* MoSSe (P-6m2), pressure: 3 GPa: B3LYP calculated smallest direct gap 1.857 eV
* LaAgZnAs2 (lanthanum silver zinc arsenide) (P3m1): GW (G₀W₀@PBE) calculated smallest direct gap 0.252 eV
* FeSi-type RuSi (P213): r2SCAN0 (remark: doubtful: the step to a band edge, which was taken from another method's bands, may not hold here) calculated smallest direct gap 1.566 eV [lab value: band gap = 0.31 eV (activated resistivity)]
* Sc3Y2GaN6 (scandium yttrium gallium nitride) (R3): GGA-PBEsol calculated smallest direct gap 1.852 eV
* LiOH (R3m), under uniaxial strain of -3% in the [0001] direction: GW (G₀W₀@PBE) calculated smallest direct gap 7.785 eV
* ZrNF (F-43m): HSE calculated smallest direct gap 5.274 eV
* LaYAl2O6 (lanthanum yttrium aluminum oxide) (R32): GW (G₀W₀@PBE) calculated smallest direct gap 6.886 eV
* WMo2Si6 (tungsten molybdenum silicide) (C222), under uniaxial strain of -2% in the [100] direction: HSE (remark: doubtful: the step to a band edge, which was taken from another method's bands, may not hold here) calculated smallest direct gap 1.165 eV
* anatase (TiO2), pressure: 2 GPa: HSE calculated smallest direct gap 3.925 eV [lab value: TiO2 (anatase, I41/amd) at ambient pressure: smallest direct gap = 3.5 eV]
* NaGaH4 (P42/nmc): HSE06@PBE calculated smallest direct gap 4.876 eV
* ordered Cd0.5Zn0.5S (P3m1), constrained to the CdZnSe2 lattice: GLLB-SC calculated smallest direct gap 2.281 eV
* LiNbO2 (P63/mmc), -0.5% biaxial strain in the (11-20) plane: GW (G₀W₀@PBE) calculated smallest direct gap 2.395 eV
* rock-salt NaCl (Fm-3m): PBE0 calculated smallest direct gap 7.213 eV [lab value: band gap = 8.5 eV (NaCl type)]
* Na3ScF2Cl4 (I4/mmm): MS2 calculated smallest direct gap 4.996 eV
* NaHF2 (R-3m), under uniaxial strain of -1.2% in the [0001] direction: r²SCAN calculated smallest direct gap 7.952 eV
* Mo2S2SeTe (P3m1), under uniaxial strain of -1% in the [11-20] direction: HSE calculated smallest direct gap 0.992 eV
* HfZr2TiO8 (hafnium zirconium titanium oxide) (Pm), (001)-plane biaxial strain: -3%: WC calculated smallest direct gap 3.823 eV
* InGaZnO4 (R3m), +2% biaxial strain in the (0001) plane, other dimensions held: HSEsol calculated smallest direct gap 2.724 eV [lab value: unstrained InGaZnO4 (R-3m): band gap = 3.5 eV (single crystal)]
* K2Te3 (potassium telluride) (Pnma), +1.2% shear deformation between [010] and [001]: BLYP calculated smallest direct gap 0.896 eV
* rock-salt PbSe, (001)-plane biaxial strain: +1%: GW (G₀W₀@LDA) calculated smallest direct gap 0.511 eV [lab value: unstrained PbSe (rocksalt, Fm-3m): smallest direct gap = 0.29 eV (300 K, direct)]
* ZrSnO4 (zirconium tin oxide) (C2), (001) biaxial strain, ε∥ = +1.5%, ε⊥ = 0: HSE06@PBE (remark: doubtful: a control may not isolate what it is meant to, or may not be quite as described) calculated smallest direct gap 4.276 eV
* ScIn2GaO6 (scandium indium gallium oxide) (R3), (0001)-plane biaxial strain: +1.5%: GGA-PBEsol calculated smallest direct gap 2.129 eV
* KAgBrI (R3m), at 1.5 GPa: HSEsol calculated smallest direct gap 3.338 eV
* 2H-WSe2: GW (G₀W₀@PBE) (remark: doubtful) calculated smallest direct gap 2.344 eV [lab value: smallest direct gap = 1.62 eV (300 K, piezoreflectance)]